Simulation summary

Compound & Symmetry & System & Theory & Remark & Result & experimental value \\
\hline
hexagonal N3RuTa2 & P-6, #174 & - & PW91 & - & DOS within ~0.2 eV of E_F 0.693 states/eV per atom & - \\
rhombohedral C2TaW & R-3m, #166 & - & DFT (r2SCAN) & - & DOS within ~0.2 eV of E_F 0.376 states/eV per atom; ⟨v_F⟩ 7.434 10⁵ m/s & - \\
L12 FeNi3 & - & - & DFT (PBE) & - & DOS within ~0.2 eV of E_F 0.733 states/eV per atom; ⟨v_F⟩ 3.010 10⁵ m/s; spin polarisation near the Fermi level -57.76 %; largest on-site spin moment 2.861 Bohr magnetons & ordered moment 3 μB (for Fe, ordered alloy, approximate value, neutron scattering) \\
orthorhombic Ge3SiZr4 & Pmm2, #25 & - & DFT (r2SCAN) & - & DOS within ~0.2 eV of E_F 0.296 states/eV per atom & - \\
rhombohedral Ag2GeLi4Zn & R3m, #160 & ε = +1.5% along [0001], all other strain components zero & DFT (PBEsol) & - & DOS within ~0.2 eV of E_F 0.263 states/eV per atom; E_strain 0.962 meV per atom; uniaxial normal stress (compression negative) 1.618 GPa & - \\
rutile O2V & P4_2/mnm, #136 & - & DFT (LDA) & - & DOS within ~0.2 eV of E_F 0.740 states/eV per atom; spin polarisation near the Fermi level 33.40 %; largest on-site spin moment 0.632 Bohr magnetons & - \\
β-PtTi & - & at 3 gigapascals & PW91+SOC & - & DOS within ~0.2 eV of E_F 1.438 states/eV per atom; ⟨v_F⟩ 3.572 10⁵ m/s & - \\
NaGaSeTe & P-6m2 & on the lattice of InGaSeTe & DFT (LDA) & - & DOS within ~0.2 eV of E_F 0.745 states/eV per atom & - \\
orthorhombic Ag3Cu2NiSn2 & Amm2, #38 & under biaxial strain of -0.75% in the (010) plane & DFT (PBEsol) & - & DOS within ~0.2 eV of E_F 0.412 states/eV per atom; E_strain 0.789 meV per atom; mean biaxial stress (tension positive) -1.007 GPa & - \\
Cd3Al2Ge3C2 & P-6m2 & at 3 GPa & DFT (r2SCAN) & - & DOS within ~0.2 eV of E_F 0.435 states/eV per atom & - \\
tetragonal Co2CuTa & P4/mmm, #123 & - & DFT (PBEsol) & - & DOS within ~0.2 eV of E_F 0.168 states/eV per atom; ⟨v_F⟩ 4.199 10⁵ m/s & - \\
orthorhombic AlBP2 & Pmma, #51 & - & rev-vdW-DF2 & doubtful & DOS within ~0.2 eV of E_F 0.033 states/eV per atom & - \\
monoclinic CGeSi2 & Cm, #8 & under biaxial strain of -1% in the (010) plane & rSCAN & doubtful: the k-mesh, or the interpolation on it, may be too coarse & DOS within ~0.2 eV of E_F 0.123 states/eV per atom & - \\
orthorhombic CoMoTi & Ima2, #46 & under biaxial strain of +2.4% in the (100) plane & RPBE & - & DOS within ~0.2 eV of E_F 1.088 states/eV per atom & - \\
tetragonal Ag2Sc & I4/mmm, #139 & - & DFT (PBEsol) & - & DOS within ~0.2 eV of E_F 0.394 states/eV per atom; ⟨v_F⟩ 5.190 10⁵ m/s; melting temperature T_m 1476 K & melting point 1450 K (polycrystal, DTA on heating) \\
orthorhombic NbTaW2 & Pmmm, #47 & - & WC & - & DOS within ~0.2 eV of E_F 0.722 states/eV per atom; ⟨v_F⟩ 6.390 10⁵ m/s & - \\